Q: What does PBEsol give for Au₄CuAgSn₆ intermetallic in P3m1?
A: The volume is 21.8 Å³ per atom.

Task: estimate the MACE-MPA-0 (machine-learned potential) result for α-lithium aluminium oxide in R3̄m.
Answer: volume 8.3 Å³ per atom
Measurements on LiAlO2 (P41212) find a volume of 10.52 Å³/atom (diffraction).

Q: What does PET-MAD-S 1.6 (machine-learned potential) give for zirconium titanate in I4₁/a?
A: The volume is 10.7 Å³ per atom.

Q: What does r2SCAN+D3(BJ) give for BiSbSe₂Te in R3m?
A: The volume is 29.8 Å³ per atom.